Simulation summary

| crystal | symmetry | case | functional | volume [Å³ per atom] | experiment |
|---|---|---|---|---|---|
| RbMnAs | P4/nmm, tetragonal | - | DFT-PBE | 33.6 | - |
| Te<sub>2</sub>S<sub>3</sub> | Pnma, orthorhombic | - | r²SCAN+rVV10 | 26.8 | - |
| MoBrCl<sub>2</sub> | R-3c, rhombohedral | - | r²SCAN+U+rVV10 | 26.7 | - |
| SrCo2Ge2 | I4/mmm | - | DFT-PBE | 17.8 | - |
| Rb<sub>3</sub>AuC<sub>4</sub> | I4/mmm, tetragonal | - | DFT-r2SCAN | 30.2 | - |
| CaPt6B2 | Cmcm | - | DFT-PBE | 17.0 | - |
| TlBiSe2 | R-3m | - | DFT-PBE | 30.8 | - |
| Li<sub>2</sub>AuSb | F-43m, cubic | - | DFT-r2SCAN | 17.6 | volume 16.71 Å³/atom (diffraction) |
| Ba<sub>4</sub>Sr<sub>2</sub>Ta<sub>2</sub>O<sub>11</sub> | Amm2, orthorhombic | - | DFT-HSE06 | 17.4 | - |
| KMn3O6 | P2/m | - | r²SCAN+U | 13.1 | - |
| MgGaSbTe | P3m1 | - | r²SCAN+rVV10 | 30.8 | - |
| rock-salt RbI | Fm-3m | - | DFT-PBE | 52.5 | volume 49.47 Å³/atom (diffraction) |
| NaPd<sub>4</sub>P<sub>2</sub> | P4<sub>2</sub>/mnm, tetragonal | - | DFT-PBEsol | 15.4 | - |
| Be3VN3 | P-6m2 | - | DFT-PBE | 7.3 | - |
| Cs2SrCaBr6 | C2/m | - | optB86b-vdW | 36.5 | - |
| Sr2CoSbO6 | R-3 | no spin | DFT-r2SCAN | 11.8 | - |
| Sc<sub>3</sub>AsS<sub>3</sub> | Pc, monoclinic | - | DFT-r2SCAN | 21.3 | - |
| Li<sub>4</sub>Mo<sub>5</sub>F<sub>19</sub> | C2/m, monoclinic | - | r²SCAN+U | 12.2 | - |
| CaCO3·6H2O | C2/c | - | r²SCAN+D3 | 7.8 | volume 8.21 Å³/atom (diffraction) |
| Fr5I3BrCl | P4mm, tetragonal | - | r²SCAN+rVV10 | 44.7 | - |
| Li<sub>2</sub>YScMg<sub>2</sub>Si<sub>3</sub> | Pm, monoclinic | - | DFT-PBE | 19.6 | - |
| U2N2Se | I4/mmm | - | DFT-r2SCAN | 18.1 | - |
| Cs<sub>2</sub>At<sub>5</sub>Cl | P2<sub>1</sub>/m, monoclinic | - | r²SCAN+rVV10 | 46.2 | - |
| Pb<sub>4</sub>Mn<sub>3</sub>AlO<sub>4</sub>(BO<sub>3</sub>)<sub>4</sub> | P-1, triclinic | - | r²SCAN+U | 12.3 | - |
| Li9Mn4Ti3O16 | P1 | - | DFT-r2SCAN | 8.8 | - |
| PtBr<sub>2</sub> (platinum(II) bromide) | I4<sub>1</sub>/a, tetragonal | - | r²SCAN+rVV10 | 30.9 | - |
| LaAcCl<sub>6</sub> | Pmma, orthorhombic | - | r²SCAN+rVV10 | 25.8 | - |
| RhTeF | P6<sub>3</sub>/mmc, hexagonal | - | r²SCAN+rVV10 | 20.9 | - |
| RbBiClF<sub>6</sub> | Cm, monoclinic | - | DFT-r2SCAN | 23.1 | - |
| ScTaCo<sub>4</sub>Sn<sub>2</sub> | P4/mmm, tetragonal | - | DFT-r2SCAN | 14.6 | - |
| YZnSi | I-4m2, tetragonal | without spin polarization | DFT-r2SCAN | 19.6 | - |
| Th2CF2 | P-3m1 | - | r²SCAN+rVV10 | 16.9 | - |